How well do first-principles methods describe KCl (Fm-3m)?

### Band gap
| source | value | notes |
|---|---|---|
| lab | 8.4 eV | direct |
| lab | 8.5 eV | NaCl structure, approximate value |
| lab | 8.7 eV | rock salt, mostly low-temperature values |
| lab | 7.8 eV | optical gap, lowest absorption peak |
| HSE06 | 6.59 eV | calculated |
| r2SCAN+rVV10 | 5.81 eV | calculated |
| dielectric-dependent hybrid r2SCAN | 9.00 eV | calculated |